Computed values

Task: estimate the DFT (PBE) result for antifluorite K2Te (-2% biaxial strain parallel to (001)).
Answer: electron band mass 0.29 m0

Task: estimate the DFT (PBEsol) result for AlB2-type YB2.
Answer: basal-plane ρλ 10.06 10⁻¹⁶ Ω m² and ρλ along the c-axis 14.51 10⁻¹⁶ Ω m²

Task: estimate the DFT (PBEsol) result for alpha′-Ag3In (-1% biaxial strain parallel to (001)) (remark: doubtful: the k-mesh, or the interpolation on it, may be too coarse).
Answer: total energy per atom referenced to zero strain -0.855 meV per atom and mean in-plane normal stress in the tension-positive convention 0.157 GPa

Measurements on SiO2 (P3121) at ambient pressure find a volume of 12.62 Å³/atom (diffraction).
Q: What does rigid-ion Morse (force field) give for beta-cristobalite SiO2 [I-42d] (P = 2 GPa)?
A: The average volume per atom is 14.8 Å³ per atom.

Task: estimate the HSE06@PBE result for AlBNP [P3m1] (+0.8% biaxial strain parallel to (0001)).
Answer: calculated E_gap 2.14 eV

Measurements on HfTaC2 (alloy, Fm-3m) find a Young's modulus of 523.8 GPa.
Q: What does PET-OMat-S (machine-learned potential) give for HfTaC2 [P4/mmm]?
A: The GH is 193.1 GPa, the E_Hill is 468.2 GPa, the elastic stiffness coefficient c11 is 515.8 GPa, the elastic stiffness coefficient c12 is 181.9 GPa, the elastic stiffness coefficient c13 is 111.8 GPa and the elastic stiffness coefficient c33 is 598.1 GPa.

Task: estimate the PET-OMat-S (machine-learned potential) result for TiCuAl [I4mm].
Answer: elastic stiffness coefficient c44 99.92 GPa, Poisson's ratio νH in the Hill approximation 0.289, polycrystalline longitudinal elastic wave velocity vl 6.212 km/s, isotropic aggregate VS 3.386 km/s and elastic Debye temperature θD 460.5 K

Q: What does DFT (PBEsol) give for SrBe2N2 [I4/mcm]?
A: The electron band mass is 0.40 m0.

Task: estimate the DFT (PBEsol) result for rutile SnO2 [P4_2/mnm] (under biaxial strain of -2.4% in the (001) plane, other dimensions fixed).
Answer: average distance from each atom to its closest neighbor 2.018 Å, minimum first-shell distance around O 2.018 Å and distance from oxygen to the furthest atom in its first coordination sphere 2.055 Å

Q: What does TPSS give for MgAl2O4 spinel [Fd-3m] (-1.5% biaxial strain parallel to (001)) (remark: doubtful)?
A: The directionally averaged hole effective mass (harmonic mean) is 2.227 m0.

Task: estimate the DFT (PBEsol) result for GeSi3 [P3m1] (+1.6% biaxial strain in the (0001) plane) (remark: doubtful: the gap is so narrow that the bands may be inverted).
Answer: electron band mass 0.28 m0

Q: What does DFT-LDA give for Ta2NbN3 [P-6m2]?
A: The density of states N(E) averaged over approximately EF ± 0.2 eV is 0.083 states/eV per atom.

Q: What does r2SCAN meta-GGA give for AlB2-type NbB2 [P6/mmm]?
A: The density of states N(E) averaged over approximately EF ± 0.2 eV is 0.327 states/eV per atom, the average vF is 8.532 10⁵ m/s, the direction-averaged ωp is 8.636 eV, the unscreened plasma energy in the basal plane is 8.510 eV, the intraband plasma energy for polarisation parallel to the c axis is 8.884 eV and the ρ × λ (directional average) is 6.040 10⁻¹⁶ Ω m².

Q: What does DFT (PBEsol) give for BeCuS2 [P-4m2]?
A: The density of states N(E) averaged over approximately EF ± 0.2 eV is 0.537 states/eV per atom, the average vF is 3.089 10⁵ m/s, the GH is 35.76 GPa, the E_Hill is 95.23 GPa, the elastic stiffness coefficient c11 is 136.3 GPa and the elastic stiffness coefficient c12 is 56.01 GPa.

Experimentally, Li2S (Fm-3m) at ambient pressure has a volume of 15.62 Å³/atom (diffraction).
Task: estimate the WC result for antifluorite Li2S [Fm-3m] (P = 20 GPa).
Answer: average volume per atom 11.7 Å³ per atom

Task: estimate the DFT (PBEsol) result for AlB2-type MgB2 (-2.4% biaxial strain parallel to (11-20)) (remark: without LO-TO splitting).
Answer: highest Γ-point phonon frequency 715 1/cm

In the lab, unstrained Sn (Fd-3m) shows a volume of 34.19 Å³/atom (diffraction).
Q: What does GFN1-xTB (tight binding) give for alpha-Sn [Fd-3m] (-2% biaxial strain parallel to (001))?
A: The average volume per atom is 34.0 Å³ per atom.

In the lab, InCuO2 (R-3m) shows a highest zone-centre phonon of 678 cm⁻¹ (3-layer polytype, powder, Raman).
Task: estimate the PET-OMAD-S (machine-learned potential) result for delafossite InCuO2 (remark: without LO-TO splitting).
Answer: highest Γ-point phonon frequency 651 1/cm

Task: estimate the DFT (PBE) result for antifluorite Li2Se [Fm-3m] (at 3 GPa).
Answer: calculated E_gap 2.88 eV

Experiment gives unstrained SnCu (P63/mmc) a volume of 19.33 Å³/atom (diffraction).
Q: What does DFT (PBEsol) give for NiAs-type SnCu [P63/mmc] (+1.2% biaxial strain in the (0001) plane)?
A: The average volume per atom is 18.6 Å³ per atom.

As measured, BN (F-43m) at ambient pressure has a volume of 5.91 Å³/atom (diffraction).
Q: What does PET-OMat-S (machine-learned potential) give for BN [F-43m] (P = 8 GPa)?
A: The average volume per atom is 5.8 Å³ per atom.

Q: What does DFT (PBEsol) give for LiBaAs [P6_3/mmc]?
A: The average volume per atom is 26.3 Å³ per atom.

Q: What does DFT (PBEsol) give for Ta2Re3 [R-3m]?
A: The crystal density is 19.50 g/cc, the average distance from each atom to its closest neighbor is 2.717 Å, the unit-cell parameter a is 4.448 Å, the cell length c is 13.73 Å and the mean Re-site bond distance (CN = 8) is 2.734 Å.

Task: estimate the DFT (PBEsol) result for tetragonal YC2 (P = 12 GPa).
Answer: density of states N(E) averaged over approximately EF ± 0.2 eV 0.236 states/eV per atom, average vF 9.994 10⁵ m/s, direction-averaged ωp 7.463 eV, unscreened plasma energy in the basal plane 7.035 eV, intraband plasma energy for polarisation parallel to the c axis 8.252 eV and ρ × λ (directional average) 9.565 10⁻¹⁶ Ω m²

When SiC (4H, P63mc) is measured, the thermal conductivity is 345 W/(m K) (single crystal, along c, 300 K, semi-insulating). When SiC (6H, P63mc) is measured, the thermal conductivity is 490 W/(m K) (single crystal, in the basal plane, 300 K, high purity). When SiC (hexagonal (4H/6H)) is measured, the thermal conductivity is 500 W/(m K).
Q: What does PET-MAD-S 1.6+D3(BJ) (machine-learned potential) give for 2H-SiC?
A: The lowest zone-centre optic mode frequency (negative when imaginary) is 261.3 1/cm, the average κL at room temperature is 498.1 W/(m K), the 300 K lattice thermal conductivity (LTC) transverse to the c axis is 531.5 W/(m K), the lattice contribution to the c-axis thermal conductivity at room temperature is 431.3 W/(m K) and the direction-averaged lattice contribution to the thermal conductivity at room temperature with every element isotopically pure is 549.4 W/(m K).

Q: What does DFT (PBEsol) give for PbSe2 [P42/mnm]?
A: The average volume per atom is 30.4 Å³ per atom.

Q: What does DFT (PBEsol) give for A15 V3Ir [Pm-3n]?
A: The density of states N(E) averaged over approximately EF ± 0.2 eV is 0.657 states/eV per atom.

Q: What does DFT (PBEsol) give for AgCuTi2 [P3m1]?
A: The lowest zone-centre optic mode frequency (negative when imaginary) is 75.10 1/cm.

Task: estimate the HSE06 hybrid DFT result for PbSb2O6 [P-31m] (at 12 GPa).
Answer: calculated direct gap Eg,dir 3.399 eV

Q: What does DFT-LDA give for NiAs-type VP?
A: The density of states N(E) averaged over approximately EF ± 0.2 eV is 0.602 states/eV per atom and the average vF is 2.426 10⁵ m/s.

Experimentally, BP (zinc blende, F-43m) has a band gap of 2.0 eV.
Q: What does WC give for wurtzite BP?
A: The calculated E_gap is 0.87 eV.

In the lab, ZnS (F-43m) at ambient pressure shows a volume of 19.09 Å³/atom (diffraction).
Task: estimate the CHGNet 0.3.0 (machine-learned potential) result for zinc-blende ZnS (P = 3 GPa).
Answer: average volume per atom 19.5 Å³ per atom